DFT results

1. HgZnSn2Bi4 in I-4: r2SCAN meta-GGA calculated band gap Eg 0.0 eV
2. CrB-type nickel monoboride: r²SCAN+rVV10 average volume per atom 8 A^3/atom; vs experimental value: volume 8.02 Å³/atom (diffraction)
3. SbCrO3 in R3c: DFT (PBEsol) E_form -1.6 eV/atom
4. C2H3HgClN in P21/m: optB86b-vdW electronic density of states near the Fermi level (within about 0.4 eV) 0.100 states/eV per atom
5. Al3BN2P2 in Cm: r2SCAN meta-GGA E_form -0.8 eV/atom
6. SnGeSc2S5 in R3m: rVV10 calculated band gap Eg 0.0 eV
7. B2Cl3I3 in P-6: DFT-LDA (remark: doubtful: it relaxed to a cell whose proportions differ from the given one's by over 8%; without LO-TO splitting) top zone-centre optical mode 933 cm-1
8. LuCdPO in R-3m: DFT (PBEsol) calculated band gap Eg 0.4 eV